optB86b-vdW gives HfGeSi4N8 (Pm) (-2.4% biaxial strain in the (001) plane) a calculated band gap of 2.59 eV.

r2SCAN gives Cs2Se3 (Cmc21) a calculated band gap of 1.05 eV.

r2SCAN predicts that bcc Ta (+4.5% biaxial strain in the (110) plane, other dimensions held) has a calculated band gap of 0.00 eV. In the lab, unstrained Ta (Im-3m) shows a band gap of 0 eV (a metal, no gap).

LAK gives Si6C4SnGe (P1) a calculated band gap of 0.00 eV.

HSEsol gives Tl2ClBr (P4/mmm) a calculated band gap of 2.52 eV.

PBEsol+D3(BJ) predicts that ZnSiPBi (R3m) has a calculated band gap of 0.00 eV.

LDA gives In4Te2SeS (P3m1) (-3% biaxial strain in the (0001) plane) (remark: doubtful: the gap is so narrow that the bands may be crossed or inverted) a calculated band gap of 0.13 eV.

PBE0@PBE gives SnGeSeTe (R3m) (+1% biaxial strain in the (11-20) plane, other dimensions held) a calculated band gap of 1.11 eV.

HSE06 predicts that an ultrathin sheet of ZnCdCl4 has a calculated band gap of 5.69 eV.

r2SCAN gives SnSiO4 (P21) a calculated band gap of 3.56 eV.

PBE predicts that Mn3FeGe4 (R3) (at 4 GPa) has a calculated band gap of 0.00 eV.

PBE predicts that Sb2Te3 (C2/c) has a calculated band gap of 0.00 eV. Experiment gives Sb2Te3 (R-3m) a band gap of 0.3 eV (300 K).